DFT results

formula; space group; system; theory; remark; result; measured
Mg4NiV3P16O48; P-1; -; r2SCAN+U; -; "shear elastic modulus 46 GPa; tensile modulus 112 GPa"; -
ScTi2N3; I4/mmm; -; r2SCAN meta-GGA; -; mean atomic volume 10.1 A^3/atom; -
MgZn7Ge4O16; P2; H at an interstitial site; the study of a defect in DD-RSH-CAM (with r2SCAN's lattice and size correction); -; "EC − ED of interstitial hydrogen (DD-RSH-CAM) 0.38 eV; defect acceptor ionization energy EA − EV from DD-RSH-CAM 5.15 eV; deepest defect level from the nearest band edge (DD-RSH-CAM) 0.38 eV; DD-RSH-CAM formation energy of H_i⁺ at the VBM referenced to H2 gas -2.64 eV"; -
ZnSiN2; P-4m2; -; HSE06 hybrid DFT; -; heat of formation -0.77 eV atom⁻¹; -
MgZrAs2; P6_3mc; compare: mixture; LDA against the same mixture relaxed again; -; formation energy with respect to competing phases (LDA) 45 meV/atom; -
Ho6Ni13Ga3; P-3m1; (0001) surface, ISPIN = 1; r2SCAN meta-GGA; -; surface energy 1.47 J/m²; -
BaLuGaO2Se2; P21/c; -; r2SCAN+rVV10; -; heat of formation -2.31 eV atom⁻¹; -
MoRe7Al4; Cm; -; r2SCAN meta-GGA; -; mean atomic volume 14.3 A^3/atom; -
CdGeO3; C2/c; -; HSE06 hybrid DFT; -; calculated band-gap energy 3.32 eV; -
LiCu2TaO4; C2/c; -; HSE06 hybrid DFT; -; mean atomic volume 11.9 A^3/atom; -
Cd3(BO3)2; P-1; -; evGW0; -; calculated band-gap energy 4.23 eV; -
SrSn2O3; Pcca; -; HSE06 hybrid DFT; -; calculated smallest valence-to-conduction band separation at the same k-point 2.99 eV; -
Ac3Cu4Ge4; Immm; -; r2SCAN meta-GGA; -; magnetization M 0.00 μB per atom; -
Cs9Rb10In(N3)20; P1; -; r2SCAN+rVV10; -; mean atomic volume 19.2 A^3/atom; -
YPt5As; P4/mmm; -; r2SCAN meta-GGA; -; mean atomic volume 17.0 A^3/atom; -
CoNiSi2; P2_1/m; -; DFT (PBEsol); -; bulk modulus B0 196 GPa; -
Ru2Rh2Al3Sn2; I4/mmm; -; r2SCAN meta-GGA; -; "D_calc 8.54 g/cc; cohesive energy 5.16 eV atom⁻¹; electronic density of states at the Fermi level N(EF) 0.401 per eV per atom"; -
SiC; Ima2; -; HSE06 hybrid DFT; -; mean atomic volume 10.4 A^3/atom; SiC (R3m): volume = 10.34 Å³/atom (diffraction)
L10 MnPd; P4/mmm; (1 0 1) surface; RPBE; -; "Ead of O using RPBE -0.17 eV; ΔE_ads(CO) at the RPBE level -0.83 eV; RPBE adsorption energy of O relative to that of CO 0.66 eV"; -
Mo; Im-3m; (110) surface; r2SCAN meta-GGA; -; "ΔE_ads(H2O) at the r²SCAN level -0.64 eV; ΔE_ads(NH3) at the r²SCAN level -0.99 eV; E_ads(H2O) − E_ads(NH3) (r2SCAN) 0.35 eV"; -
Si39C41; I-4; -; r2SCAN meta-GGA; -; "shear elastic modulus 205 GPa; tensile modulus 474 GPa"; -
Ba2Zn(BO3)2; C2/m; -; r2SCAN meta-GGA; -; mean atomic volume 12.6 A^3/atom; Ba2Zn(BO3)2 (Pca21): volume = 15.12 Å³/atom (diffraction)
Tm6Ni3Zn2; I4/mmm; -; r2SCAN meta-GGA; -; "shear elastic modulus 42 GPa; tensile modulus 107 GPa"; -
NiGaGe; R-3m; -; r2SCAN meta-GGA; -; "formation energy with respect to competing phases 40 meV/atom; electronic density of states at the Fermi level N(EF) 0.32 per eV per atom"; -
WGa31Sn8Sb16Te8; Cm; -; r2SCAN+rVV10; -; "D_calc 5.61 g/cc; formation energy with respect to competing phases 89 meV/atom; cohesive energy 3.17 eV atom⁻¹"; -
PaGa3; P6_3/mmc; (10-10) surface; r2SCAN meta-GGA; -; work function φ 4.48 eV; -
Ba4GeTe2; Pbam; neutral vacant Te site, Te-rich limit; r2SCAN+rVV10; -; ΔEf 4.61 eV; -
Mg2VO5; Pnnm; -; r2SCAN+U; the magnetic order is undecided; magnetization M 0.12 μB per atom; -
Bi4Ge5O14(CO4); Pm; -; r2SCANh; -; calculated band-gap energy 4.42 eV; -
SrAl4O7; C2/c; -; derived from a search for surface states (r2SCAN); may differ on a face or cut of like energy; surface band gap as a percentage of the bulk gap at the semi-local level 85 %; -
Cu2SiSe2S; Cc; (0 1 0) surface; r2SCAN meta-GGA; -; surface energy 0.38 J/m²; -
Ba4NbBi4; P4_2/nmc; -; r2SCAN+rVV10; -; "shear elastic modulus 14 GPa; tensile modulus 37 GPa"; -